DFT-PBE run on rhombohedral NiPd in #166, (11-20) surface plane, d_slab = 7.9 Å finished: magnetization M = 0.5 μB/atom
optB88-vdW run on rhombohedral AgAu4CuSn6 in #146 finished: average DOS within approximately ±0.4 eV of the Fermi level = 0.368 states/eV per atom
DFT-PBEsol run on La2BiO2 in I4/mmm, (101) surface, 7.7 Å film finished: vacuum work function = 2.2 eV
DFT-PBEsol run on ScGaAl2O6 in R3, In substituting for Ga, 1 in 4 finished: lattice constant a = 5.014 Å, c lattice constant = 13.25 Å, mean dopant-site bond length (CN = 6) = 2.156 Å, relative variation of the volume per atom = 1.454 %
WC run on tetragonal TiBrCl in #129, (100) surface plane, d_slab = 11.0 Å finished: valence band maximum below the vacuum level = 4.3 eV
DFT-PBE run on GaAs, Fe atom occupying a Ga lattice site (FeGa), sublattice concentration 1/27 finished: lattice constant a = 5.761 Å, mean dopant-site bond length (CN = 4) = 2.420 Å, relative variation of the volume per atom = -0.305 %
r²SCAN+D3(BJ)-ATM run on triclinic SbI3F8 in #2 finished: harmonic mean of the directional hole effective masses = 3.341 m_0
RPBE run on AlSb, (110) surface plane, d_slab = 8.7 Å finished: valence band maximum below the vacuum level = 4.9 eV [measured: ionisation energy = 5.22 eV ((110) face)]
PW91 run on tetragonal WGe2 in #139 finished: average DOS within approximately ±0.2 eV of the Fermi level = 0.268 states/eV per atom, mean carrier speed at the Fermi energy = 4.586 10⁵ m/s
DFT-PBE run on L12 Ni3Pt in #221 finished: D_calc = 12.62 g cm⁻³, ⟨dNN⟩ = 2.584 Å, lattice constant a = 3.655 Å, mean separation ⟨d⟩ between nickel and its 12 closest neighbors = 2.584 Å, mean separation ⟨d⟩ between platinum and its 12 closest neighbors = 2.584 Å [measured: a = 3.65 Å (L1_2)]
DFT-PBE run on Sn2Pb5Si in Pm finished: heat of formation = 0.3 eV atom⁻¹
DFT-PBE run on orthorhombic ZnTiO3 in #33 finished: lattice constant a = 5.347 Å, lattice parameter b = 5.088 Å, c lattice constant = 7.673 Å, D_calc = 5.131 g cm⁻³, ⟨dNN⟩ = 1.895 Å, shortest nearest-neighbor distance = 1.829 Å [measured: ZnTiO3 (R-3): density = 5.12 g/cm³ (298 K)]